C4H12I4PtS2 (P21/c): theory against experiment

Volume
- calculated, r2SCAN+rVV10: 15.06 Å³/atom
- experiment: 16.09 Å³/atom (293 K, diffraction)